Calculated properties

DFT (r2SCAN) predicts that Ta4Fe3Ru [P4/mmm] has a spontaneous magnetization of 0.37 T and a P(E$_F$) of 50 %. DFT (r2SCAN) gives YSc2Fe [P4/mmm] a spontaneous magnetization of 0.080 T and a P(E$_F$) of -19 %. DFT (r2SCAN) predicts that Mn7 Zr6 [C2/m] has a spontaneous magnetization of 0.34 T and a P(E$_F$) of -10 %. DFT (r2SCAN) predicts that Fe5Co6Rh [Cmmm] has a spontaneous magnetization of 2.23 T and a P(E$_F$) of -56 %. r2SCAN+U predicts that O10 Pu3 Rb4 [P2$_1$/c] has a spontaneous magnetization of 0.32 T. r2SCAN+U gives Cu2 F8 Rb1 Sn1 [P-1] a spontaneous magnetization of 0.062 T and a P(E$_F$) of -100 %. r2SCAN+U predicts that Ce1 F8 Li2 Y1 [I-4] has a spontaneous magnetization of 0.077 T. DFT (r2SCAN) predicts that C1 Cr1 Fe2 [Pnma] has a spontaneous magnetization of 0.59 T and a P(E$_F$) of -79 %. DFT (r2SCAN) predicts that Ni1 Sr6 Zn1 [Amm2] has a spontaneous magnetization of 0.009 T. DFT (r2SCAN) predicts that Ga1 Mn1 Pt1 [P-6m2] has a spontaneous magnetization of 1.06 T and a P(E$_F$) of -20 %. Experimentally, Ga1 Mn1 Pt1 (Ni2In type, P63/mmc) has a saturation moment per atom of 0.8767 μB (powder, 4 K, VSM magnetometry). r2SCAN+U gives Cu2 F8 Na1 Yb1 [I422] a spontaneous magnetization of 0.081 T. DFT (r2SCAN) gives C6 Cr23 [Fm-3m] a spontaneous magnetization of 0.064 T and a P(E$_F$) of 7 %. r2SCAN+U predicts that Sr6Mn3FeO14 [Amm2] has a spontaneous magnetization of 0.28 T and a P(E$_F$) of 100 %. r2SCAN+U+rVV10 gives Cl6 Cs1 Mn1 Y1 [P312] a spontaneous magnetization of 0.19 T. DFT (r2SCAN) predicts that Cs3 F8 Po1 [I-42m] has a spontaneous magnetization of 0.047 T and a P(E$_F$) of 22 %. r2SCAN+rVV10 gives Sr8Ag2N [C2/m] a spontaneous magnetization of 0.023 T and a P(E$_F$) of -2 %.